Computed values

- Sc2Pd3Pt [R-3m]: PBEsol single-crystal elastic constant C33 289.6 GPa, single-crystal elastic constant C44 62.39 GPa, polycrystalline Poisson's ratio ν (Hill average) 0.323, longitudinal sound speed in the polycrystalline material 5.062 km s⁻¹, transverse sound velocity vt of the polycrystalline aggregate 2.588 km s⁻¹, Debye temperature from elastic constants 336.8 K
- MgNb2O5 [Cmcm]: r2SCAN softest optical mode frequency at q = 0 (negative if unstable) -207.9 cm^-1
- Hf2TaNbN4 [P3m1]: OFR2 (remark: doubtful: it includes the strain energy of another functional's geometry) heat of formation -1.63 eV/atom
- TiO2-II, under biaxial strain of -1.5% in the (001) plane: r2SCAN volume 10.0 Å³/atom [lab value: unstrained TiO2 (P42/mnm): volume 10.38 Å³/atom (diffraction)]
- Li2HgBr4 [I-42m]: r²SCAN+D4 (remark: without LO-TO splitting) highest-frequency Γ mode without LO–TO splitting 327 cm^-1
- VMnIn2 [F-43m]: LDA (remark: doubtful) magnetization M 0.13 μB/atom
- NaNbS3 [R-3]: r2SCAN calculated Eg 1.56 eV
- YZrCu2Ge2 [P-6m2]: PET-MAD-S 1.6 (machine-learned potential) softest optical mode frequency at q = 0 (negative if unstable) 82.71 cm^-1
- SrLi2GeS2Se2 [C2], under biaxial strain of -2% in the (001) plane: r2SCAN strain energy Es 5.118 meV atom⁻¹, mean in-plane stress (negative in compression) -1.840 GPa
- InBi [P4/nmm], +2.4% biaxial strain in the (001) plane, other dimensions held: WC calculated Eg 0.00 eV
- GaNbO4 [I-4]: r²SCAN+rVV10 E − E(C2/m) 187.7 meV atom⁻¹
- WAu [Cmme], with the lattice vectors of NbAu: PBEsol softest optical mode frequency at q = 0 (negative if unstable) -60.44 cm^-1
- MgAu2AgAl2 [P-3m1]: PBEsol volume 16.6 Å³/atom
- Pd4PtAg4 [I4/mmm]: EAM (force field) G_Hill 42.37 GPa, Young's modulus E in the Hill approximation 116.1 GPa, single-crystal elastic constant C11 207.3 GPa, single-crystal elastic constant C12 94.58 GPa, single-crystal elastic constant C13 136.8 GPa, single-crystal elastic constant C33 193.5 GPa
- AlNbO4 [F-43m]: r²SCAN-L (remark: doubtful) direction-averaged hole mass mh (harmonic mean) 2.380 m0
- BaSrTiSe4 [P2_1/m]: optB88-vdW volume 30.7 Å³/atom